Calculated properties

formula	space group	system	functional	remark	result	experiment
Ag4Si	Im-3m	-	PET-MAD-S 1.6 (machine-learned potential)	-	shear modulus (Hill average) 34.53 GPa; Young's modulus (Hill average) 89.49 GPa; elastic constant C11 115.6 GPa; elastic constant C12 51.86 GPa; elastic constant C44 36.43 GPa; Poisson's ratio (Hill average) 0.296	-
Nb2Ni	I4/mcm	-	DFT (PBEsol)	-	elastic Debye temperature 366.8 K	-
tetragonal La3CaMg2	P4/mmm	-	vdW-DF3-opt1	doubtful: it includes the strain energy of another functional's geometry	formation energy -0.03 eV/atom	-
monoclinic MgMoO4	P21/c	-	hybrid DFT (HSE06)	-	theoretical smallest direct gap 6.120 eV	MgMoO4 (C2/m): optical gap = 4.97 eV (the energy at which the edge's Urbach tails converge, from 100 to 500 K, by optical absorption, on a single crystal)
rhombohedral Cs2AuCl	R-3m	-	vdW-DF2	-	bulk modulus 12 GPa	-
monoclinic ordered Sc0.5In0.5N	C2/m	+2.4% uniaxial strain along [001]	DFT (r2SCAN)	-	longest distance from N to its first shell of neighbours 2.406 Å; mean transverse strain -0.542 %	-
hexagonal ZnSe	P63/mmc	-	DFT (r2SCAN)	-	formation energy -0.51 eV/atom	ZnSe (stilleite, F-43m): formation enthalpy = -163 kJ/mol
orthorhombic Al2O3	Cmc21	-	hybrid DFT (HSE06)	-	theoretical smallest direct gap 5.998 eV	Al2O3 (α (sapphire), R-3c): band gap = 8.8 eV
tetragonal ScTiNi4Al2	P4/mmm	on the lattice of ScTiCu4Al2	DFT (r2SCAN)	-	mean distance to the nearest neighbour 2.595 Å; mean distance from the Ni site to its 14 nearest neighbours 2.802 Å	-
CaZnAl4	F-43m	-	PET-OMAD-S (machine-learned potential)	without LO-TO splitting	highest zone-center phonon 406 cm-1	-
rhombohedral LiGaH	R-3m	-	DFT (r2SCAN)	doubtful	density 3.108 g/cm³; mean distance to the nearest neighbour 1.729 Å; lattice constant c 15.56 Å	-
monoclinic BaSr2Tl3S3Cl3	Cm	+2% biaxial strain in the (001) plane, other dimensions held	optPBE-vdW	-	theoretical band gap 2.57 eV	-
cubic Mg2GeO4	Fd-3m	-	DFT (PBEsol)	without LO-TO splitting	highest zone-center phonon 744 cm-1	highest zone-centre phonon = 777 cm⁻¹ (powder, Raman)
monoclinic In2S3	C2/m	-	MACE-MPA-0+D3(BJ) (machine-learned potential)	without LO-TO splitting	highest zone-center phonon 357 cm-1	In2S3 (tetragonal defect spinel, I41/amd): highest zone-centre phonon = 367 cm⁻¹ (Raman scattering)
rhombohedral Sc2InTe	R3m	on the lattice of Sc2InSe	mBEEF	-	theoretical band gap 0.00 eV	-
cubic NbRh2	Fd-3m	-	MACE-MPA-0 (machine-learned potential)	without LO-TO splitting	highest zone-center phonon 304 cm-1	-
monoclinic VP2	C2/m	+1.6% uniaxial strain along [001]	DFT (r2SCAN)	-	density of states within about 0.2 eV of the Fermi level 0.150 states/eV per atom; energy relative to the unstrained cell 3.459 meV/atom; uniaxial stress, positive in tension 4.971 GPa	-
Be5Se2Te3	I-4m2	at 3 GPa	DFT (r2SCAN)	-	lattice constant a 3.823 Å; lattice constant c 26.84 Å; density 4.960 g/cm³; mean distance to the nearest neighbour 2.323 Å; shortest distance from Be to its first shell of neighbours 2.261 Å; longest distance from Be to its first shell of neighbours 2.392 Å	-
rhombohedral Cd3MgS2Te2	R3m	-	M08-SO	-	theoretical smallest direct gap 2.424 eV	-
CaSnP2	I-42d	-	DFT (PBEsol)	-	volume 25.8 Å³/atom	-
tetragonal Cu5SbTe2	I4/mmm	-	DFT-LDA	-	theoretical band gap 0.00 eV	-
monoclinic CaGe2O5	-	-	r²SCAN+D3(BJ)	-	volume 11.3 Å³/atom	CaGe2O5 (P1): volume = 11.28 Å³/atom (diffraction)
trigonal Ba3P2O2Se6	P-3m1	+1.5% biaxial strain in the (0001) plane, other dimensions held	DFT (r2SCAN)	-	lowest optical phonon at the zone centre (negative if imaginary) -35.18 cm⁻¹; mean electronic relative permittivity 4.485; long-wavelength refractive index (mean over directions) 2.118	-
TiTaMoRu	P4mm	-	DFT (PBEsol)	-	formation energy -0.39 eV/atom	-